Calculated properties

compound	symmetry	functional	volume [Å³/atom]	experiment
orthorhombic Au6Cu5Ge	Cmmm	r2SCAN	15.0	-
orthorhombic FeVSi	Pnma	r2SCAN	12.4	-
tetragonal PdMgBaGe2	I-4m2	r2SCAN	22.4	-
monoclinic C12H12B2N4	P2_1/c	r2SCAN+rVV10	9.1	-
Li2CuCo2O6	C2/m	r2SCAN+U	8.9	-
tetragonal ZnMg4Sc5	P4/mmm	r2SCAN	22.3	-
CsAcHfS4	P21/m	r2SCAN+rVV10	32.4	-
tetragonal PdRb2H4	P4_2/mnm	r2SCAN	21.1	volume 20.60 Å³/atom (diffraction)
orthorhombic Cu4AgF7	Imm2	r2SCAN+U	12.4	-
cubic La7Ca	Fm-3m	r2SCAN	37.5	-
hexagonal NiHfAs	P-6m2	r2SCAN	15.6	-
monoclinic GaZr4Ge3	Pm	r2SCAN	18.9	-
TaRuB	Pbam	r2SCAN	12.1	-
orthorhombic Ga3PdSr4	Pmm2	r2SCAN	30.3	-
monoclinic IBr3Cl2	C2/c	r2SCAN+rVV10	32.2	-
triclinic RhCu3K2F12	P-1	r2SCAN+U	14.8	-